DFT results

Task: estimate the HSE result for Cu3Al5As2Se6 (I213, No. 199).
Answer: calculated band gap 2.38 eV

Q: What does HSE give for MgGe2Te2 (P-3m1)?
A: The calculated band gap is 0.00 eV.

Q: What does HSE give for PbTa2O6 (P-31m, No. 162)?
A: The calculated band gap is 3.93 eV.

Q: What does DD-r²SCANH with spin-orbit coupling give for CuAl2PN4 (Pmn21, No. 31)?
A: The calculated band gap is 4.50 eV.

Task: estimate the HSE result for Pb15GdPS15 (I4mm, No. 107).
Answer: calculated band gap 0.75 eV

Q: What does r²SCAN give for La4Ti3O12 (P-3)?
A: The calculated band gap is 3.35 eV.
Measurements on La4Ti3O12 (R-3) find a band gap of 3.95 eV (powder, diffuse reflectance onset).

Task: estimate the DD-RSH-CAM with spin-orbit coupling result for La3Bi5O8I4Cl4 (P4mm, No. 99).
Answer: calculated band gap 2.08 eV

Task: estimate the HSE result for Ba2Sr(O2)3 (I4/mmm).
Answer: calculated band gap 3.98 eV

Task: estimate the r²SCAN+rVV10 result for TiGe2F8 (Pc, No. 7).
Answer: calculated band gap 3.29 eV

Q: What does HSE give for MgBeSi2P4 (Pc)?
A: The calculated band gap is 2.30 eV.

Task: estimate the an optimally tuned hybrid with spin-orbit coupling result for Tl2CdO2 (R-3m).
Answer: calculated band gap 1.09 eV

Q: What does r²SCAN+rVV10 give for CuIn31P31At (Cm, No. 8)?
A: The calculated band gap is 0.68 eV.